Computed values

GGA-PBE run on tetragonal Na3AsTe4 in P-421c finished: E_f = -0.48 eV/atom
r²SCAN run on cubic Cu4Mg4AsP3 in P-43m finished: E_f = -0.43 eV/atom
GGA-PBE run on rhombohedral CsLiTaNbO6 in R3m (remark: doubtful: it includes the strain energy of another functional's geometry) finished: E_f = -2.41 eV/atom
WC run on orthorhombic CsLiTa2O6 in Amm2 (remark: doubtful: it includes the strain energy of another functional's geometry) finished: E_f = -2.56 eV/atom
RPBE run on cubic NiTi2 in Fm-3m finished: E_f = 0.10 eV/atom [experiment: NiTi2 (Fd-3m): formation enthalpy = -75.9 kJ/mol (solution calorimetry in liquid Al)]
GGA-PBEsol run on tetragonal SrCdAsF in P4/nmm finished: E_f = -1.84 eV/atom
DFT-LDA run on bracewellite (HCrO2) finished: E_f = -1.88 eV/atom [experiment: Cr2O3(H2O) (phase not stated): formation enthalpy = -358 kcal/mol (298 K)]
LAK run on hexagonal YHf2Zr in P-6m2 finished: E_f = 0.10 eV/atom
PET-OMat-S+D3(BJ) (machine-learned potential) run on hexagonal ScB5N6 in P-62m finished: E_f = -1.05 eV/atom
GGA-PBE run on KBiS2 in R-3m finished: E_f = -0.80 eV/atom
GGA-PBEsol run on trigonal Y2PTe2Se in P-3m1 finished: E_f = -0.86 eV/atom
BLYP run on Ge2Sn2S3Te in Pmmm (remark: doubtful: it includes the strain energy of another functional's geometry) finished: E_f = -0.26 eV/atom
MACE-MPA-0 (machine-learned potential) run on rhombohedral Mg2BeZnTe4 in R3m finished: E_f = -0.62 eV/atom
r²SCAN+D3(BJ) run on In3GaSe4 in P3m1 (remark: doubtful: it includes the strain energy of another functional's geometry) finished: E_f = -0.65 eV/atom
PBEsol+D3(BJ) run on cubic KLaSn2O6 in Fm-3m (remark: doubtful: it includes the strain energy of another functional's geometry) finished: E_f = -2.20 eV/atom
PBE+D2 run on ZrNb2H4 in I41/a (remark: doubtful: it includes the strain energy of another functional's geometry) finished: E_f = -0.42 eV/atom
GGA-PBE run on hexagonal NbMn2 in P63/mmc (remark: doubtful: it includes the strain energy of another functional's geometry) finished: E_f = -0.07 eV/atom [experiment: formation enthalpy = -45.2 kJ/mol (at 298 K, by drop calorimetry)]
GGA-PBE run on wurtzite ZnTe in P63mc finished: E_f = -0.46 eV/atom [experiment: ZnTe (F-43m): formation enthalpy = -117.57 kJ/mol]
GGA-PBEsol run on cubic LiW2O6 in Fm-3m finished: E_f = -2.22 eV/atom
PET-OMat-S (machine-learned potential) run on monoclinic PtTi3GeSi3 in Pm finished: E_f = -0.47 eV/atom
AM05 run on trigonal Ga3PAs2 in P3m1 (remark: doubtful: it includes the strain energy of another functional's geometry) finished: E_f = -0.35 eV/atom
rSCAN run on hexagonal Ti6VSiC4 in P-6m2 (remark: doubtful: it includes the strain energy of another functional's geometry) finished: E_f = -0.80 eV/atom
PET-OMat-S (machine-learned potential) run on cubic Ru7Ni in Im-3m finished: E_f = 0.57 eV/atom
PBE+U run on rhombohedral Gd14Sn3As12 in R3 finished: E_f = -1.00 eV/atom
GGA-PBEsol run on RuCoPtSi6 in Imm2 (remark: doubtful: it includes the strain energy of another functional's geometry) finished: E_f = -0.47 eV/atom
PBE+U run on tetragonal Sr4NiV2O10 in I4/mmm finished: E_f = -2.70 eV/atom
PET-OMat-S (machine-learned potential) run on tetragonal Fe2SSe in P4mm (remark: doubtful: it includes the strain energy of another functional's geometry) finished: E_f = -0.40 eV/atom
vdW-DF-C09 run on gamma-GaSe finished: E_f = -0.59 eV/atom [experiment: GaSe (phase not stated): formation enthalpy = -158.99 kJ/mol (298 K)]
LAK run on orthorhombic Pb2HfTiO6 in Imm2 finished: E_f = -2.81 eV/atom
SevenNet-0 (machine-learned potential) run on trigonal Hf2Sn2PtS10 in P3m1 (remark: doubtful: it includes the strain energy of another functional's geometry) finished: E_f = -0.84 eV/atom
r²SCAN run on monoclinic Na3AuH4O4 in Cm (remark: doubtful: it includes the strain energy of another functional's geometry) finished: E_f = -1.11 eV/atom
r²SCAN+rVV10 run on trigonal TiMoSSe3 in P3m1 (remark: doubtful: it includes the strain energy of another functional's geometry) finished: E_f = -0.99 eV/atom